Calculated properties

Crystal & Space group & System & Method & Remark & Result & expt. \\
\hline
LaPdCuZn & No. 160 & - & r²SCAN+D3(BJ)-ATM+SOC & - & density of states within about 0.2 eV of the Fermi level 0.573 states/eV per atom; mean Fermi velocity 5.143 10⁵ m/s & - \\
A-type Y$_{2}$O$_{3}$ & No. 164 & +5.4% [0001]/[11-20] shear strain & r²SCAN+D3(BJ) & - & lowest optical phonon at the zone centre (negative if imaginary) 140.9 cm⁻¹; mean electronic relative permittivity 4.122; long-wavelength refractive index (mean over directions) 2.030 & unstrained Y2O3 (Ia-3): electronic permittivity = 3.7 (from n squared), refractive index = 1.92 (mean index) \\
S & No. 63 & P = 2 GPa & DFT-LDA & without LO-TO splitting & highest zone-center phonon frequency 714 cm⁻¹ & S (Fddd) at ambient pressure: highest zone-centre phonon = 477 cm⁻¹ (the highest of the modes with A_g symmetry, below 20 K, by vibrational spectroscopy) \\
rhombohedral Ca2AuN & R-3m & same cell size and shape as Ba2AuN & SCAN & - & calculated smallest direct gap 0.908 eV & - \\
NaAlS$_{2}$ & No. 119 & - & DFT-LDA & doubtful: it includes the strain energy of another functional's geometry & formation energy -1.24 eV per atom & - \\
Y$_{2}$SH$_{4}$ & No. 166 & - & MACE-MPA-0 (machine-learned potential) & - & formation energy -1.09 eV per atom & - \\
MgGa$_{2}$SnN$_{4}$ & No. 121 & - & r²SCAN+D3(BJ)-ATM & - & lowest optical phonon at the zone centre (negative if imaginary) 176.8 cm⁻¹; mean electronic relative permittivity 5.690; long-wavelength refractive index (mean over directions) 2.385 & - \\
YCuSnSeS2 & Cc & - & DFT (PBEsol) & - & density 5.405 g/cm³; mean distance to the nearest neighbour 2.469 Å; lattice constant a 3.907 Å; lattice constant b 12.91 Å; lattice constant c 10.09 Å; β of the conventional cell 90.20 ° & - \\